DFT results

Calculations on GdCoPb5 intermetallic (space group P4/mmm) (+2% biaxial strain in the (001) plane) with r2SCAN yield a near-Fermi-level density of states (DOS, window half-width ≈ 0.2 eV) of 0.522 states/eV per atom, a spin polarisation of the electronic states near the Fermi level of -26.60 %, a maximum local spin moment of 7.144 μ_B, an E(ε) − E(0) of 3.659 meV atom⁻¹ and a half-trace of the in-plane stress tensor (compression negative) of 1.119 GPa.

With HSE06+D3, we obtain for Al6Se5S (space group P3m1) (+1.5% biaxial strain in the (0001) plane) a relative change in the (0001) interplanar spacing of -1.005 %.

With SevenNet-0 (machine-learned potential), we obtain for CuInSbO4 (space group Imma) a volume per atom of 13.9 A^3/atom.

With PBEsol, we obtain for molybdenum monocarbide (space group P6_3/mmc) (on the lattice of MoN) a near-Fermi-level density of states (DOS, window half-width ≈ 0.4 eV) of 0.336 states/eV per atom, a G_Hill of 253.6 GPa, an aggregate Young's modulus Y (VRH) of 637.3 GPa, a Poisson's ratio from the Hill-averaged bulk and shear moduli of 0.257, a longitudinal sound velocity vl (polycrystalline) of 9.215 km/s and a transverse elastic wave velocity in the polycrystal of 5.273 km/s. As measured, unstrained MoC (hexagonal) has a Poisson's ratio of 0.204.

Calculations on Ti2Sn2S7Se (space group P3m1) with r2SCAN+D3(BJ) yield a volume per atom of 21.5 A^3/atom.

With HSE06+D3(BJ), we obtain for C4H6N4O3Se2 (space group P-1) (on the lattice of C4H6N4O3S2) a calculated bandgap energy of 4.20 eV.

With r2SCAN, we obtain for yttrium lutetium gallium oxide (Y6LuGaO) (space group F-43m) an a of 9.811 angstrom, a ρ of 5.586 g cm⁻³ and a mean nearest-neighbour distance of 2.637 angstrom.

With PET-OMat-S (machine-learned potential), we obtain for Sc5FeAg4 intermetallic (space group P4/mmm) a volume per atom of 19.2 A^3/atom.

Calculations on Mn6BSi2 (space group P-62m) (spins ferromagnetic) with SCAN yield a volume per atom of 11.8 A^3/atom.

Calculations on arsenic(III) fluoride (space group Ama2) with rev-vdW-DF2 yield a photon energy at which the absorption coefficient reaches 10 μm⁻¹ of 5.517 eV, a reflectivity at 589 nm of 6.385 %, a refractive index n (λ = 589 nm) of 1.676, a k at 589 nm of 0.000, a refractive index n (λ = 193 nm) of 1.524 and a k at 193 nm of 0.969.

With vdW-DF3-opt2, we obtain for Au3In intermetallic (space group Pmmn) a near-Fermi-level density of states (DOS, window half-width ≈ 0.2 eV) of 0.315 states/eV per atom.

With rVV10, we obtain for tungsten molybdenum tantalum selenide (WMo2TaSe8) (space group P3m1) a volume per atom of 21.7 A^3/atom.

With PET-MAD-S 1.6 (machine-learned potential), we obtain for Ni2In intermetallic (space group Pnma) (+1% uniaxial strain along [001]) a volume per atom of 13.5 A^3/atom. Measurements on unstrained Ni2In (P63/mmc) find a volume of 13.56 Å³/atom (diffraction).

Calculations on InAlB2Sb4 (space group I-42m) with r2SCAN yield a K0 of 67 GPa.

Calculations on Sc2SbTe (space group R-3m) with LAK yield a near-Fermi-level density of states (DOS, window half-width ≈ 0.2 eV) of 0.507 states/eV per atom and an average electron speed at the Fermi level of 4.966 10⁵ m/s.

Calculations on Rh4NiPtZn6 intermetallic (space group I4/mmm) with r2SCAN yield a near-Fermi-level density of states (DOS, window half-width ≈ 0.4 eV) of 0.521 states/eV per atom.

With PBEsol, we obtain for barium cobalt mercury oxide (Ba2CoHgO4) (space group P2/m) a calculated bandgap energy of 0.00 eV.

With PBEsol+DMFT, we obtain for Mn2FePd9 (space group P-3m1) a largest local d moment surviving at long times in the paramagnet of 4.103 μ_B and a max. d-shell μ_inst of 4.181 μ_B.

Calculations on BeCu4S5 (space group R3m) (+1% biaxial strain in the (11-20) plane, other dimensions held) with PBEsol yield a near-Fermi-level density of states (DOS, window half-width ≈ 0.2 eV) of 0.641 states/eV per atom, an E(ε) − E(0) of 1.959 meV atom⁻¹ and a half-trace of the in-plane stress tensor (compression negative) of 2.095 GPa.

Calculations on Mg3HgS3Se (space group Amm2) with r2SCAN yield a K0 of 57 GPa.

With MACE-MPA-0 (machine-learned potential), we obtain for Pt5Cu intermetallic (space group P-62m) (+5.4% shear strain between [0001] and [1-100]) an E(ε) − E(0) of 3.843 meV atom⁻¹ and a shearing stress (τ) of 1.443 GPa.

With r2SCAN+SOC, we obtain for MgTiAg4 intermetallic (space group Cmmm) a volume per atom of 17.1 A^3/atom.

Calculations on Fe7Pd intermetallic (space group I4/mmm) (on the lattice of Fe7Ni) with r2SCAN yield a net spin moment of 2.44 μ_B/atom.

With r2SCAN, we obtain for hafnium zirconium titanium nitride (HfZr2TiN2) (space group Amm2) an a of 3.222 angstrom, a unit-cell parameter b of 7.677 angstrom, a cell parameter along the c axis of 7.268 angstrom, a ρ of 8.070 g cm⁻³ and a mean nearest-neighbour distance of 2.183 angstrom.

Calculations on vanadium ruthenium cobalt silicide (VRuCoSi3) (space group Pmm2) with WC yield a near-Fermi-level density of states (DOS, window half-width ≈ 0.2 eV) of 0.530 states/eV per atom.

With SevenNet-0 (machine-learned potential), we obtain for plutonium(III) fluoride (space group P6_3/m) a volume per atom of 16.3 A^3/atom.

Calculations on sodium zinc tin chloride (Na2ZnSnCl6) (space group R3) with HSE06 (remark: doubtful: it includes the strain energy of another functional's geometry) yield a heat of formation of -1.40 eV per atom.

With HSE06, we obtain for InSiO3 (space group P-31m) (-2% uniaxial strain along [1-100]) a calculated bandgap energy of 3.41 eV.

With PBEsol, we obtain for Sr2YO3 (space group P-3m1) (P-3m1 order with 33% unlike pairs) a volume per atom of 15.4 A^3/atom.

With vdW-DF2, we obtain for AgCuAu3Sn3 intermetallic (space group P3m1) (+3% biaxial strain in the (10-10) plane, other dimensions held) a near-Fermi-level density of states (DOS, window half-width ≈ 0.2 eV) of 0.379 states/eV per atom.

With HSE06, we obtain for TaNbC2 (space group P-6m2) a calculated bandgap energy of 0.00 eV.

With LDA, we obtain for CsRbH2Cl4 (space group I422) (at 0.5 GPa) a CBM effective mass of 0.41 m0.